Simulation summary

At the DFT-r2SCAN level, Nb2BGe (P63/mmc) shows a lattice constant a of 3.298 Å and a lattice constant c of 12.65 Å.

According to DFT-r2SCAN, a (010) slab of monoclinic Sr₂NiGe₂ (C2/m) (8.6 Å thick) has a work function of 3.10 eV.

According to HISS, a (001) slab of orthorhombic PdAg₂ (Pnma) (18.1 Å thick) has a density of states within about 0.2 eV of the Fermi level of 0.220 states/eV per atom.

At the optB88-vdW level, Sb_Bi in rhombohedral Ba₃BiO (R3̄m) (1 out of 7) (remark: doubtful: it includes the strain energy of another functional's geometry) shows a substitution energy of -0.18 eV.

At the PBEsol+DMFT level, 1T-vanadium diselenide shows a largest lasting moment of a d shell in the paramagnet of 0.703 μB and a largest instantaneous moment of a d shell of 1.964 μB.

At the DFT-HSE06 level, neutral V_W in hexagonal W₂MoCrN₄ (P6̄m2) (calculated in a cell of 32 atoms) shows a density of states within about 0.4 eV of the Fermi level of 0.403 states/eV per atom.

According to PET-MAD-S 1.6 (machine-learned potential), neutral V_Ge in triclinic Y₆Ge₂SbSe₃ (P1̄) (36-atom supercell, referenced to the pure elements) has a defect formation energy of 2.92 eV.

At the MACE-MPA-0 (machine-learned potential) level, monoclinic Mo₄Rh₈CoNi₃ (Cm) shows a bulk modulus of 274 GPa.

According to DFT-HSE06, a (110) slab of tetragonal MgTaRh₂ (P4/mmm) (4.3 Å thick) has a calculated band gap of 0.00 eV.

At the DFT-PBEsol level, a neutral S vacancy in Ti4InN2S (P-6m2) (32-atom cell, from the pure elements) shows a defect formation energy of 3.43 eV.

According to SevenNet-0 (machine-learned potential), Nb substituting for Hf in HfSnO4 (I-4m2) (1 in 5) has a substitution energy of 3.10 eV.

At the PET-OMat-S (machine-learned potential) level, hexagonal VNi₆Ge₆ (P6/mmm) shows a bulk modulus of 145 GPa.

At the DFT-r2SCAN level, a neutral K vacancy (site 1 of 2) in K3ZrTa2O9 (P-3m1) (45-atom cell, from the pure elements) shows a defect formation energy of 5.18 eV.

At the DFT-r2SCAN level, MgCd3SeTe3 (Pm) shows a transverse speed of sound in a polycrystal of 1.666 km/s and an elastic Debye temperature of 173.6 K.

At the DFT (LDA) level, a (110) slab of orthorhombic In₂AlP₃ (Cmc2₁) (8.0 Å thick) (remark: doubtful: it includes the strain energy of another functional's geometry) shows a surface energy of 0.76 J/m2.

According to DFT-PBEsol, As substituting for Te in Hg3Se2Te (Cc) (1 in 6) has a substitution energy of 0.89 eV.

At the DFT-r2SCAN level, neutral Ni_Pt in cubic V₆PtNi (Pm3̄) (calculated in a cell of 32 atoms) shows a density of states within about 0.4 eV of the Fermi level of 1.225 states/eV per atom.

According to DFT-r2SCAN, the (11-20) surface of K2PbSnAs2 (P3m1) (4.2 Å film) has a surface energy of 0.35 J/m2.

According to PBEsol+SOC, a (100) slab of tetragonal DyMn₂Ge₂ (I4/mmm) (3.9 Å thick) has a surface energy of 1.79 J/m2.

According to DFT-HSE06, tetragonal Ga₇As₆Sb (I4̄m2) has a calculated widest gap near the Fermi level of 1.030 eV and a calculated gap between filled and empty levels of 1.030 eV.

At the TASK level, Ba2PbPdO4 (I4/mmm) shows a reflectance at 589 nm of 33.71 %, a refractive index at 589 nm of 3.519, an extinction coefficient at 589 nm of 0.901, a refractive index at 193 nm of 1.767 and an extinction coefficient at 193 nm of 0.693.

According to DFT (LDA), P_Se (3-fold site) in rhombohedral In₃Se₄ (R3̄m) (1 out of 16) has a density of states within about 0.4 eV of the Fermi level of 0.145 states/eV per atom.

According to SevenNet-0 (machine-learned potential), Co_Sn in A15 triniobium tin (Pm3̄n) (1 out of 8) has a substitution energy of 1.11 eV.

According to r2SCAN+D4, a (010) slab of monoclinic Ga₄NP₂As (Cm) (5.6 Å thick) (remark: doubtful: it includes the strain energy of another functional's geometry) has a surface energy of 0.98 J/m2.

According to DFT-r2SCAN, a neutral Cu interstitial in Ca6FeN5 (P63/mcm) (24-atom cell) has a density of states within about 0.4 eV of the Fermi level of 0.183 states/eV per atom, a spin polarisation near the Fermi level of 84.61 %, a net spin moment of the cell of 5 μB and a largest spin moment on one atom of 1.954 μB.

According to DFT-r2SCAN, a neutral Ge vacancy in Ca2Zn2SiGe (P-6m2) (24-atom cell) has a density of states within about 0.4 eV of the Fermi level of 0.330 states/eV per atom.

At the HSEsol level, Mg_Nb in rock-salt niobium monocarbide (1 out of 16) shows a density of states within about 0.4 eV of the Fermi level of 0.303 states/eV per atom.

At the N12 level, TiVNi2Si3Ge (C2/m) (remark: doubtful: it includes the strain energy of another functional's geometry) shows an energy of mixing from TiVNi2Si4 and TiVNi2Ge4 in the I4/mmm structure of 5.405 meV/atom.

At the DFT-PBEsol level, a (112̄0) slab of trigonal LaCoPoO₆ (P312) (10.4 Å thick) shows an ionization energy of 5.64 eV.

In experiments on undoped CaMoO4 (tetragonal scheelite, I41/a), the band gap is 4.5 eV (single crystal, optical absorption). According to DFT-HSE06, Ga_Ca in scheelite-type calcium molybdate (1 out of 4) has a calculated widest gap near the Fermi level of 2.794 eV, a calculated gap between filled and empty levels of 1.049 eV, a net spin moment of the cell of 1 μB and a largest spin moment on one atom of 0.430 μB.

According to optB86b-vdW, a (110) film of MgSc₂Ir (~9 Å thick, indexed on the ordered crystal's axes) has a density of states within about 0.2 eV of the Fermi level of 0.782 states/eV per atom.

According to DFT-PBEsol, a (110) film of Y₄PtIn₃ (thickness t ≈ 10 Å (ordered-cell indices), Lu substitution at the outermost Y sites) has a density of states within about 0.2 eV of the Fermi level of 0.757 states/eV per atom.